Calculated properties

Rh2In3 [P-3m1] was studied in DFT (r2SCAN), where its cell volume per atom equals 19.2 Å^3/atom.

Within r2SCAN50, TlCu3Se2 [C2/m] (+1.5% biaxial strain in the (001) plane) is found to have a cell volume per atom of 20.6 Å^3/atom.

Within DFT-PBEsol, Bi [Pnma, No. 62] (at 4 GPa) is found to have a cell volume per atom of 30.4 Å^3/atom. In experiments on Bi (R-3m) at ambient pressure, the volume is 35.38 Å³/atom (diffraction).

NiMoV₂ [P4/mmm, No. 123] (at 1.5 GPa) was studied in PET-OMat-S (machine-learned potential), where its cell volume per atom equals 13.3 Å^3/atom.

PbSnW₆ [Pm3̄, No. 200] was studied in MACE-MPA-0 (machine-learned potential), where its cell volume per atom equals 17.0 Å^3/atom.

Within DFT (r2SCAN), Ca₄TeSF₄ [Cmmm, No. 65] (+1.2% axial strain in the [010] direction) is found to have a cell volume per atom of 18.3 Å^3/atom.

GaYF₆ [Fm3̄m, No. 225] was studied in DFT (r2SCAN), where its cell volume per atom equals 16.7 Å^3/atom.

Within rev-vdW-DF2, PtNbHfS₆ [P3m1, No. 156] (+2% axial strain in the [112̄0] direction) is found to have a cell volume per atom of 20.2 Å^3/atom.

Within r2SCAN+D3(BJ), CB₄Cl₆O [R3m, No. 160] is found to have a cell volume per atom of 21.1 Å^3/atom. In the lab, CB4Cl6O (R3m) shows a volume of 22.69 Å³/atom (292 K, diffraction).

Mo₇Mn [P4/mmm, No. 123] was studied in DFT (r2SCAN), where its cell volume per atom equals 15.4 Å^3/atom.

Zn₅HgS₅Se [P3m1, No. 156] was studied in DFT (LDA), where its cell volume per atom equals 20.1 Å^3/atom.

CuIrAl10 [Pmmm] was studied in MACE-MPA-0 (machine-learned potential), where its cell volume per atom equals 15.5 Å^3/atom.

Within BEEF-vdW, SnHgAgCuTe₄ [I4̄, No. 82] ((001)-plane biaxial strain: +0.75%) is found to have a cell volume per atom of 34.4 Å^3/atom.

HgCd₃Te₄ [Amm2, No. 38] was studied in DFT-PBEsol, where its cell volume per atom equals 34.3 Å^3/atom.

AgHfSiAs [P4/nmm, No. 129] was studied in DFT (r2SCAN), where its cell volume per atom equals 17.7 Å^3/atom.

Within PET-MAD-S 1.6 (machine-learned potential), Sn₃TiS₇Se [R3m, No. 160] (+1% axial strain in the [0001] direction) is found to have a cell volume per atom of 23.4 Å^3/atom.

Within EAM (force field), Ag₇Co₃ [C2/m, No. 12] is found to have a cell volume per atom of 15.4 Å^3/atom.

Zn₄TeSSe₂ [Cm, No. 8] (+2.4% axial strain in the [010] direction) was studied in PET-OMat-S (machine-learned potential), where its cell volume per atom equals 24.4 Å^3/atom.

Cd3ZnS3Te [P3m1] (-1% uniaxial strain along [11-20]) was studied in DFT (r2SCAN), where its cell volume per atom equals 26.1 Å^3/atom.

Within DFT-PBEsol, Cu₃WTi₄ [P4/mmm, No. 123] ((100)-plane biaxial strain: -1.5%) is found to have a cell volume per atom of 14.4 Å^3/atom.

Within DFT-PBEsol, Ca₂Sr₂NaB₃N₆ [Fmmm, No. 69] is found to have a cell volume per atom of 14.0 Å^3/atom.

Within PBEsol+U, PbPtDy [F4̄3m, No. 216] (remark: not the ground state; doubtful: the cells may be in different spin or electronic states, so their differences needn't come from the stated change) is found to have a cell volume per atom of 25.4 Å^3/atom.

tetragonal YC₂ [I4/mmm, No. 139] (-2% axial strain in the [110] direction) was studied in DFT-PBEsol, where its cell volume per atom equals 13.2 Å^3/atom. Experimentally, unstrained YC2 (I4/mmm) has a volume of 13.95 Å³/atom (diffraction).

Within PET-OMat-S (machine-learned potential), hcp Ni [P63/mmc] (-1.5% uniaxial strain along [0001]) is found to have a cell volume per atom of 10.7 Å^3/atom. As measured, unstrained Ni (Fm-3m) has a volume of 10.94 Å³/atom (293 K, diffraction).